Simulation summary

Pd3Bi2S2 [I2_13, #199]
functional: HSE06 with spin-orbit coupling
calculated band gap: 0.00 eV

Ga3SiCN3 [Pm, #6]
functional: the Wannier-Mott model (on r2SCAN's masses and permittivity)
remark: by the Wannier-Mott model
calculated binding energy of the exciton that the optical gap counts: 0.08 eV

Nd2MgNi2 [P4/mbm, #127]
functional: r²SCAN
volume: 21.7 Å³/atom

Ti4N [Cmmm, #65]
functional: r²SCAN
formation energy: -0.84 eV/atom

Al7RhW12O48 [P1]
functional: r²SCAN
shear modulus: 40 GPa
Young's modulus: 90 GPa

Fe5Co4Ge [C2/m, #12]
functional: r²SCAN
remark: 48% if the elements aren't told apart
share of the equilibrium shape on its main form of face: 20 %

BiAl2S4 [P4/nnc, #126]
functional: r2SCAN+rVV10
net magnetic moment: 0.00 μB/atom

Gd2AlGe6 [C2/m]
functional: r²SCAN
net magnetic moment: 0.00 μB/atom

Nd2Te5 [Cmcm], (010) surface
functional: r2SCAN+D4
surface energy: 0.15 J/m2

zinc-blende MgSe [F-43m], Br on Se's site
functional: a hydrogen-like model (on r2SCAN+rVV10's band mass)
remark: a hydrogen-like estimate
defect's donor level, below the conduction-band bottom: 0.07 eV
defect's deepest level, from the nearer band edge: 0.07 eV

δ′-SrSiO3
functional: r²SCAN
volume: 13.7 Å³/atom
lab value: SrSiO3 (C2/c): volume 14.87 Å³/atom (293 K, diffraction)

C49 TiSi2(101)
functional: r2SCAN+rVV10
work function: 4.29 eV
lab value: TiSi2 (Fddd): work function 3.95 eV

Y12Ni6Ag [Im-3, #204]
functional: r²SCAN
largest atomic moment: 0.18 μB
magnetisation: 0.09 T
size of the spin polarisation at Fermi level: 19 %

KHoTe2 [R-3m]
functional: r2SCAN+rVV10
volume: 34.5 Å³/atom

CaNi2O4 [Cmcm, #63]
functional: r²SCAN
shear modulus: 82 GPa
Young's modulus: 215 GPa

β-MoO3 [P2_1/c, #14]
functional: r2SCAN+U
bulk modulus: 40 GPa

BaPbSi2O6 [P21]
functional: HSE06
calculated band gap: 4.88 eV

LaRhIn5 [P4/mmm]
functional: RPBE
adsorption energy of N by RPBE: -0.33 eV

Zn2Sn2SbAs3 [C2]
functional: HSE06
calculated least direct gap: 0.53 eV
calculated band gap with spin-orbit coupling: 0.40 eV

L12 Pd3Au(221)
functional: r²SCAN
surface energy: 1.56 J/m2

ErPSe4 [P-1]
functional: r2SCAN+D4
bulk modulus: 20 GPa

L21 Co2MnSb
functional: r²SCAN
net magnetic moment: 1.50 μB/atom

La2Si3O9 [P6_3/m, #176]
functional: HSE06
calculated band gap: 6.08 eV

Ba24Nb15SbO64 [R3m]
functional: r²SCAN
net magnetic moment: 0.00 μB/atom